DFT results

When Pu3Sn [P4mm] is calculated with rev-vdW-DF2, the electronic density of states near the Fermi level (within about 0.4 eV) is 3.225 states/eV per atom and the highest spin magnetic moment among all atomic sites is 5.160 Bohr magnetons.
When C3H6N8O (P21/c) is measured, a = 8.538 Å (single crystal, 115.75 K, single-crystal X-ray diffraction, on the paper's own axes). We ran r2SCAN+D3(BJ) on monoclinic C3H6N8O [P21/c] (1 GPa) and found that its a-axis length is 8.239 Å, its unit cell dimension b is 7.084 Å, its lattice constant c is 11.94 Å, its crystallographic density D_x is 1.764 g/cm³, its mean nearest-neighbour distance is 1.191 Å and its shortest N–neighbor distance in the first coordination shell is 1.021 Å.